Calculated properties

Hf2NbNi6Ga3 in Immm, orthorhombic was studied in DFT (LDA) (remark: doubtful: it includes the strain energy of another functional's geometry), where its formation energy from the elements equals -0.54 eV per atom.

Within DFT-r2SCAN, LiAg3TiSeS3 in R3m is found to have an atomic volume of 23.7 Å^3/atom.

Within bond-order (force field), ZnTe in P6_422, hexagonal (under biaxial strain of -2.4% in the (11-20) plane) (remark: doubtful: it relaxed to a cell whose proportions differ from the given one's by over 8%) is found to have an E_strained − E_unstrained of 9.454 meV atom⁻¹ and an average of the two in-plane principal stresses (tension taken as positive) of -2.580 GPa.

Within DFT-HSE06, TiVGe2Si2 in F222, orthorhombic is found to have a density of states within about 0.2 eV of the Fermi energy of 0.236 states/eV per atom.

BaZn2AlGe in Imm2, orthorhombic was studied in DFT-HSE06, where its density of states within about 0.2 eV of the Fermi energy equals 0.223 states/eV per atom.

Within PET-OMAD-S (machine-learned potential), In5PAs4 in I-4m2 is found to have an atomic volume of 27.7 Å^3/atom.

TiPdSi2 in Pmn21 was studied in DFT-PBEsol, where its bulk elastic modulus equals 161 GPa.

Within DFT-PBEsol, Mg2CdZnTe4 in Pmm2, orthorhombic (under +2.25% shear between [010] and [100]) is found to have a calculated lowest direct bandgap of 1.433 eV.

SnCd4Se4Te in R3m, rhombohedral was studied in rVV10 (remark: without LO-TO splitting), where its top zone-centre optical mode equals 154 cm-1.

Cu7Co in Fm-3m was studied in DFT-HSE06 (remark: not the ground state), where its calculated energy gap equals 0.00 eV.

In experiments on MoTe2 (P63/mmc), the smallest direct gap is 1.06 eV (roughly, as the A exciton's energy, at an unstated temperature, by spectroscopic ellipsometry, on exfoliated multilayer flakes). 3R-MoTe2 in R3m was studied in GW (G0W0 from HSE06), where its calculated lowest direct bandgap equals 1.580 eV.

Within LDA+U, Ba2AgO2F in R-3m, rhombohedral (remark: without LO-TO splitting) is found to have a top zone-centre optical mode of 567 cm-1.

Within r2SCAN+D3(BJ), V4Se3S5 in Cm, monoclinic is found to have a D_calc of 4.393 g/cm³, a mean nearest-neighbour distance of 2.359 angstrom, a cell length a of 11.44 angstrom, a b-axis lattice constant of 6.575 angstrom, a cell length c of 7.197 angstrom and an angle β between the conventional lattice vectors a and c of 122.9 degrees.

Within r2SCAN+rVV10, Si2Se3 in R-3m (remark: without LO-TO splitting) is found to have a top zone-centre optical mode of 408 cm-1.

Within SevenNet-0 (machine-learned potential), CaIn2PbBr6 in R3, rhombohedral (uniaxially strained by +3% along [0001]) is found to have an atomic volume of 38.1 Å^3/atom.

Within DFT-r2SCAN, BaAg2TiF8 in P2/m (at 4 GPa) is found to have a maximum distance from Ba to its first-shell neighbors of 2.724 angstrom and a volume strain εV of -8.808 %.

Within N12, Ga3N2P in I-4m2, tetragonal is found to have a formation energy from the elements of -0.26 eV per atom.

Within DFT-r2SCAN, Bi2Te2O7 in C2/m, monoclinic (uniaxially strained by +2% along [100]) is found to have a lowest zone-center optical phonon frequency (negative if imaginary) of -60.67 cm-1, a one-third of the trace of the high-frequency dielectric tensor of 4.739 and an orientationally averaged refractive index in the long-wavelength limit of 2.177.

NbNiCuAl in F-43m, cubic was studied in DFT-r2SCAN, where its atomic volume equals 13.5 Å^3/atom.

Experiment gives LaAg2Si2 (I4/mmm) a volume of 19.63 Å³/atom (diffraction). Within MS0, LaAg2Si2 in Fmmm, orthorhombic is found to have an atomic volume of 19.3 Å^3/atom.

CaBi2S4 in Cmcm, orthorhombic was studied in DFT-PBEsol, where its θD from the mean sound velocity equals 241.4 K.

Mg2AuGaSe4 in I-42m, tetragonal was studied in PBEsol+SOC, where its atomic volume equals 25.0 Å^3/atom.

Mg3ZnSi2O8 in Cm was studied in DFT-HSE06, where its highest Gamma-point phonon wavenumber of the calculated cell equals 890.0 cm-1.

AlZn3 in R-3m, rhombohedral (under biaxial strain of -3% in the (0001) plane) was studied in DFT-PBEsol, where its calculated energy gap equals 0.00 eV.